First-principles data

N incorporated on the O sublattice (site 2 of 4) in Mg6ZnO7 (space group R-3m) (x_N = 14.3%) was studied in LDA (VWN) (remark: doubtful), where its total spin moment ms of the cell equals 0.431 μB and its largest atomic spin magnetic moment equals 0.355 μB.
Within LAK, Hf incorporated on the Zr sublattice (site 3 of 3) in Zr5CN4 (space group R-3m) (x_Hf = 20%) is found to have a DOS near EF (about ±0.4 eV) of 0.280 states/eV per atom.
Within PBE+D3(BJ), a sheet of SnMoS2Se2 (space group Pm) (2 layers) is found to have a cleavage energy of 0.50 J/m².
Within HSE, zinc-blende cadmium(II) telluride (space group F-43m) is found to have a computed max. energy gap near EF of 1.514 eV and a computed occupied-unoccupied gap of 1.514 eV. In experiments on it, the band gap is 1.45 eV (cubic).
Within GGA-PBE, NaGdO2 (space group I41/amd) is found to have a cell length a of 4.680 angstrom and a unit-cell edge length c of 10.62 angstrom. Experiment gives it a = 4.661, c = 10.519 Å (diffraction).
Within LDA, a neutral N self-interstitial in In6GaAlN8 (space group P3m1) (calculated in a cell of 32 atoms) (remark: doubtful) is found to have a total spin moment ms of the cell of 0.312 μB and a largest atomic spin magnetic moment of 0.082 μB.
Within SevenNet-l3i5 (machine-learned potential), the (11-20) surface of Mn2IrCoGe2 (space group P-6m2) (8.3 Å thick film) is found to have a γ_surf of 1.47 J/m².
Within GGA-PBE, Si substituting for Al (site 1 of 2) in rhombohedral Al4C3 (space group R-3m) (1 in 16) (remark: doubtful) is found to have a total spin moment ms of the cell of 0.124 μB and a largest atomic spin magnetic moment of 0.002 μB.
Se incorporated on the Cl sublattice (next to 2 Zn) in MgZnCl4 (space group P-4m2) (x_Se = 6.25%) was studied in rev-vdW-DF2, where its total spin moment ms of the cell equals 0.999 μB and its largest atomic spin magnetic moment equals 0.516 μB.
Within r²SCAN, Hg9Zn9PS17 (space group P31m) is found to have a cell length a of 6.868 angstrom and a unit-cell edge length c of 19.91 angstrom.
Within rev-vdW-DF2, the (110) surface of indium sesquioxide (space group C2/m) (12.7 Å thick film) is found to have an ionisation energy of 6.28 eV. In experiments on In2O3 (Ia-3), the ionisation energy is 8.15 eV.
The (001) surface of rock-salt ScN (space group Fm-3m) (13.5 Å film) was studied in PET-OMat-S (machine-learned potential), where its γ_surf equals 1.16 J/m².
A 2D slab of α-germanium monoselenide (3-layer slab) was studied in r²SCAN, where its ionisation energy equals 4.72 eV. Experiment gives GeSe (orthorhombic layered, Pnma) an ionisation energy of 5.48 eV (XPS).
The (100) surface of LaMnAs (space group P4/nmm) (8.0 Å thick film) was studied in SevenNet-0 (machine-learned potential), where its γ_surf equals 0.87 J/m².
CoNi3Si8 (space group Pmmm) was studied in BLYP (remark: doubtful), where its DOS near EF (about ±0.4 eV) equals 0.192 states/eV per atom.
Within r²SCAN, a (10-10)-oriented slab of ditantalum carbide (thickness ~8 Å, Ti replacing the outermost Ta atoms) (remark: doubtful: differences from other cells or methods may come from unequal k-meshes, smearings or other settings) is found to have a largest atomic spin magnetic moment of 0.481 μB.
Within PBE+D3(BJ), a 2D slab of monoclinic molybdenum(IV) telluride (1-layer) is found to have a cleavage energy of 0.59 J/m².
Within LDA, the (0001) surface of ilmenite-type MgSnO3 (space group R-3) (18.8 Å film) is found to have an electron affinity (EA) of 3.22 eV.
Within SevenNet-0 (machine-learned potential), a neutral vacant S site (3-fold site) in a sheet of nickel thiogallate (28-atom simulation cell, with respect to the elemental phases) is found to have a formation energy of 1.79 eV.
Within PET-OMat-S (machine-learned potential), Ti substituting for Ga in Cu2ScGaO4 (space group P-3m1) (1 in 4) is found to have a ΔE_sub of -2.39 eV.
V4Co4SnSi3 (space group P-43m) was studied in GGA-PBE, where its theoretical density equals 6.349 g/cc, its mean distance to the closest neighbouring atom equals 2.362 angstrom, its cell length a equals 5.518 angstrom, its mean interatomic distance between silicon and its 4 nearest neighbouring atoms equals 2.363 angstrom and its mean interatomic distance between tin and its 4 nearest neighbouring atoms equals 2.474 angstrom.
The (110) surface of niobium monophosphide (space group I41md) (4.7 Å thick film) was studied in PW91 (remark: doubtful: it includes the strain energy of another functional's geometry), where its γ_surf equals 1.97 J/m².
Within LDA, a neutral vacant Al site in GaAlAsSb (space group P3m1) (36-atom supercell, -2% in-plane biaxial strain, (0001)-oriented in the ordered crystal's frame, pure-element reservoirs) (remark: doubtful) is found to have a formation energy of 1.95 eV.
The (110) surface of CuPN2 (space group I-42d) (7.7 Å film) was studied in PET-OMAD-S (machine-learned potential), where its γ_surf equals 1.58 J/m².
Sn4SeS7 (space group P3m1) was studied in MACE-MPA-0+D3(BJ) (machine-learned potential), where its Hill shear modulus equals 24.84 GPa, its Hill-averaged Young's modulus equals 61.61 GPa, its stiffness matrix element C11 equals 135.2 GPa, its stiffness matrix element C12 equals 45.83 GPa, its stiffness matrix element C13 equals 11.55 GPa and its stiffness matrix element C33 equals 35.30 GPa.
A neutral vacant Sn site in alpha-stannous oxide (space group P4/nmm) ((001)-oriented, in-plane biaxial strain of +0.5%, supercell size 32 atoms) was studied in PBE+D3(BJ), where its DOS near EF (about ±0.4 eV) equals 0.126 states/eV per atom.
Within RPBE, Ca2WMoO8 (space group I-4) (remark: doubtful) is found to have an orientationally averaged effective hole mass (harmonic average) of 2.312 m0.
Within GGA-PBEsol, Mn2NiPd3Ge3 (space group Amm2) is found to have a theoretical density of 9.336 g/cc, a mean distance to the closest neighbouring atom of 2.513 angstrom, a cell length a of 2.972 angstrom, a unit-cell parameter b of 12.17 angstrom, a unit-cell edge length c of 6.942 angstrom and a mean interatomic distance between manganese and its 13 nearest neighbouring atoms of 2.769 angstrom.
A 2D slab of niobium disulphide was studied in WC, where its DOS near EF (about ±0.4 eV) equals 0.689 states/eV per atom.
Within GGA-PBE, a 2D slab of Hf2Zr2TeSe3S4 is found to have an electron affinity (EA) of 5.07 eV.
Within HSE, Al4P2AsSb (space group R3m) is found to have a computed band gap of 0.96 eV.
NaCd (space group Pmmn) was studied in PET-OMAD-S (machine-learned potential), where its atomic volume equals 23.9 Å3/atom.